| formula | space group | case | measured | method | remark | result |
|---|---|---|---|---|---|---|
| SnInAu | Cm | - | - | PBE+D3(BJ)+SOC | doubtful | mean Fermi velocity 10.35 10⁵ m/s |
| ordered In0.75Ga0.25P | R3m | -0.8% biaxial strain parallel to (0001) | - | DFT (PBEsol) | - | hole mass (harmonic mean over directions) 0.139 m_e; energy relative to the unstrained cell 1.440 meV/atom; mean in-plane stress, positive in tension -1.170 GPa |
| Ti3NbC4 | R-3m | - | - | MACE-MPA-0 (machine-learned potential) | - | elastic constant C44 220.1 GPa |
| Ge4N4OS | Cm | - | - | PBE+D2 | - | mean electron effective mass 0.30 electron masses |
| hieratite (potassium hexafluorosilicate) | - | -1.6% [001] uniaxial strain | - | PBE+D3 | - | mean electron effective mass 0.57 electron masses |
| ordered MnSe0.25Te0.75 | P4mm | - | - | PBE+D3(BJ) | not the ground state | formation energy -0.10 eV per atom |
| PbSi3C3Sn | P3m1 | - | - | r²SCAN+rVV10 | - | density of states within about 0.2 eV of the Fermi level 0.182 states/eV per atom |
| Fe7O8 | R-3m | -1.5% uniaxial strain along [0001] | - | PET-OMat-S (machine-learned potential) | - | volume 10.9 Å³ per atom |
| MgLaLuS4 | I4mm | - | - | vdW-DF-C09 | - | hole mass (harmonic mean over directions) 0.738 m_e |
| Y4PO4Cl | C2/m | - | - | DFT (PBE) | - | density 4.454 g/cm³; mean distance to the nearest neighbour 2.357 Å; lattice constant a 13.89 Å; lattice constant b 3.840 Å; lattice constant c 7.885 Å; β of the conventional cell 120.5 ° |
| HgGa2S4 | Ama2 | - | HgGa2S4 (I-4): volume = 22.21 Å³/atom (diffraction) | DFT (PBEsol) | - | volume 22.3 Å³ per atom |
| AlIn2NSb2 | Cm | - | - | DFT (PBEsol) | - | formation energy -0.05 eV per atom |